At the PET-OMat-S (machine-learned potential) level, CuYBC (P4/nmm) shows a V/N of 13 A^3/atom.

According to MS2, La4SnP (P4/mmm) has a V/N of 32 A^3/atom.

At the HSE06 level, AlMg2NaS4 (I-42m) shows a V/N of 23 A^3/atom.

At the HSE06 level, KLaSe2 (R-3m) shows a V/N of 33 A^3/atom.

At the PET-OMat-S (machine-learned potential) level, Au5Cu (Cmmm) shows a V/N of 17 A^3/atom.

According to rev-vdW-DF2, CuAl2-type NiTa2 (I4/mcm) has a V/N of 15 A^3/atom. As measured, it has a volume of 15.69 Å³/atom (diffraction).

According to r²SCAN, ordered Zr2In0.5Ga0.5 (C2/m) has a V/N of 21 A^3/atom.

At the HSE06 level, ordered Sn0.125Ge0.125Si0.75 (Cm) shows a V/N of 22 A^3/atom.

At the EAM (force field) level, Pd4Ti (I4/m) shows a V/N of 16 A^3/atom.

At the r²SCAN level, MgAg2SiSe4 (Pmn21) shows a V/N of 25 A^3/atom.

At the PET-OMAD-S+D3(BJ) (machine-learned potential) level, ordered KBr0.75Cl0.25 (Imm2) shows a V/N of 40 A^3/atom.

According to r²SCAN, InScHf (P4/nmm) has a V/N of 24 A^3/atom.

At the WC level, Ga2Zn2Y (I4/mmm) shows a V/N of 18 A^3/atom.

According to PET-OMat-S (machine-learned potential), SnPdSb2 (Cmmm) has a V/N of 25 A^3/atom.

According to r²SCAN, AlGa2AsSb2 (I-4m2) (uniaxial [110] strain of -3%) has a V/N of 22 A^3/atom.

At the PBEsol level, tetra-auricupride (CuAu) (uniaxial [100] strain of -1%) shows a V/N of 14 A^3/atom. In experiments on unstrained CuAu (P4/mmm), the volume is 14.39 Å³/atom (diffraction).

According to PBEsol, PtMgSi (F-43m) has a V/N of 17 A^3/atom.

At the r²SCAN level, ordered Ta0.5Nb0.5Mn (P4/mmm) shows a V/N of 14 A^3/atom.

At the LDA level, Ga2AlP2Sb (Cm) (biaxially strained by -2% in the (100) plane) shows a V/N of 22 A^3/atom.

According to OFR2, Sc2CS (I-42d) has a V/N of 17 A^3/atom.

At the optB88-vdW level, Mo4HfSc (F-43m) (P = 2.5 GPa) shows a V/N of 18 A^3/atom.

At the r²SCAN level, MgSr4Ba (P4/mmm) shows a V/N of 52 A^3/atom.

At the PBEsol0 level, Pb6S5Se (C2/m) shows a V/N of 26 A^3/atom.

According to HSE06, CrTiHfN3 (Imm2) has a V/N of 10 A^3/atom.

At the r²SCAN level, ZrAg2K2S4 (C222) shows a V/N of 27 A^3/atom.

According to SevenNet-l3i5+D3(BJ) (machine-learned potential), Zn2SiO4 (Imma) has a V/N of 10 A^3/atom. Experiment gives Zn2SiO4 (R-3) a volume of 12.52 Å³/atom (diffraction).

At the WC level, PdSb2 (Pnnm) (-2.4% uniaxial strain along [010]) shows a V/N of 24 A^3/atom. Measurements on unstrained PdSb2 (Pa-3) find a volume of 22.51 Å³/atom (diffraction).

At the r²SCAN level, Sn2GeSi (C2) (-1.2% uniaxial strain along [100]) shows a V/N of 27 A^3/atom.

At the PBEsol level, InPdNbHf3 (Pm) shows a V/N of 19 A^3/atom.

At the vdW-DF-cx level, AgScO2 (P6_3/mmc) (biaxially strained by +0.5% in the (0001) plane) shows a V/N of 14 A^3/atom.

At the optB86b-vdW level, GeBi2Se4 (R-3m) shows a V/N of 27 A^3/atom.

At the r²SCAN level, ordered Mg0.5Cd0.5Se0.75S0.25 (Imm2) shows a V/N of 21 A^3/atom.